Computed values

1. CaAl2ZrO6 (P4/mmm): DFT-PBEsol energy of formation -3.0 eV per atom
2. Ge2N2O (Cmc21), ε_biax = +1% in the (001) plane: PET-MAD-S 1.6 (machine-learned potential) energy relative to the unstrained cell 1.685 meV/atom, mean in-plane stress, positive in tension 1.914 GPa
3. InPr3N (Pm-3m): DFT-PBEsol calculated band gap 0.0 eV
4. InAg2Au (P3m1), ε_biax = +1.2% in the (11-20) plane: DFT-PBE lattice constant a 3.098 Å, lattice constant c 9.543 Å, density 11.24 g/cm³, mean distance to the nearest neighbour 2.929 Å, shortest distance from In to its first shell of neighbours 3.000 Å, longest distance from In to its first shell of neighbours 3.098 Å
5. CdO (F-43m): WC volume 16 Å³ per atom [measured: CdO (Fm-3m): volume = 12.95 Å³/atom (diffraction)]
6. Ti2ZrPb3O9 (P4mm), -1% [001] uniaxial strain: PW91 mean electron mass 0.78 electron masses
7. GaAlN2 (P3m1), +2.25% biaxial strain in the (0001) plane, other dimensions held: HSE06@PBE calculated band gap 3.6 eV
8. Sn3C2Ge (I-4m2), +0.75% [110] uniaxial strain: RPBE energy relative to the unstrained cell 0.276 meV/atom, uniaxial stress, positive in tension 0.703 GPa